Calculations on CaCd4Mn2O8 (space group Immm) with r2SCAN meta-GGA yield a volume of 13.0 Å3/atom.
With r2SCAN+U, we obtain for MnTcBr₆ (space group P3̄1m, no. 162) a volume of 31.8 Å3/atom.
With DFT (PBE), we obtain for LaAu₂ (space group Imma, no. 74) a volume of 24.5 Å3/atom.
Calculations on PaRu₂Al (space group Fm3̄m, no. 225) with r2SCAN meta-GGA yield a volume of 17.2 Å3/atom.
With r2SCAN meta-GGA, we obtain for NaBr2 (space group C2/m) a volume of 30.6 Å3/atom.
With r2SCAN meta-GGA, we obtain for Cs₃SnF₅ (space group Pm, no. 6) a volume of 25.0 Å3/atom.
Calculations on Ba3SnI2 (space group C2/m) with r2SCAN+rVV10 yield a volume of 45.8 Å3/atom.
In the lab, CsCuO (Cmcm) shows a volume of 25.60 Å³/atom (diffraction). With r2SCAN meta-GGA, we obtain for CsCuO (space group Cmcm, no. 63) a volume of 26.1 Å3/atom.
Calculations on BeHfO3 (space group Pnma) with HSE06 hybrid DFT yield a volume of 8.6 Å3/atom.
Calculations on NaLaCdF₆ (space group P3, no. 143) with HSE06 hybrid DFT yield a volume of 13.3 Å3/atom.
With r2SCAN meta-GGA, we obtain for LuPaO₄ (space group C2/m, no. 12) a volume of 12.6 Å3/atom.
Calculations on BeB2O4 (space group Cc) (no spin) with r2SCAN meta-GGA yield a volume of 7.1 Å3/atom.
Calculations on NaSr₂OsO₆ (space group P2₁/c, no. 14) with r2SCAN meta-GGA yield a volume of 13.4 Å3/atom.
With r2SCAN meta-GGA, we obtain for YNiAs (space group P6̄2m, no. 189) a volume of 17.6 Å3/atom.
Calculations on MoNiAs₂ (space group P2₁/m, no. 11) with DFT (PBE) yield a volume of 15.5 Å3/atom.
With r2SCAN+rVV10, we obtain for CsRb2P (space group Fm-3m) a volume of 35.9 Å3/atom.
Calculations on PbGeS₃ (space group P2₁/c, no. 14) with DFT (PBE) yield a volume of 29.7 Å3/atom.
With r2SCANh, we obtain for Si₃P₂S₆ (space group I4̄3m, no. 217) a volume of 23.1 Å3/atom.
Calculations on Pb₄MnO₅ (space group Cmcm, no. 63) with r2SCAN+U yield a volume of 26.4 Å3/atom.
Calculations on ErV2B6 (space group P6/mmm) with DFT (PBE) yield a volume of 8.9 Å3/atom.
Calculations on sodium lanthanum disulfide (space group I4₁/amd, no. 141) with r2SCAN meta-GGA yield a volume of 25.6 Å3/atom.
Calculations on K3Mn2Cl7 (space group I4/mmm) with r2SCAN+U+rVV10 yield a volume of 26.4 Å3/atom.
In experiments on K2O (Fm-3m), the volume is 22.22 Å³/atom (diffraction). With HSE06 hybrid DFT, we obtain for potassium monoxide (space group C2/m, no. 12) a volume of 30.2 Å3/atom.
With DFT (PBE), we obtain for Ti₂MoAl (space group Fm3̄m, no. 225) a volume of 16.0 Å3/atom.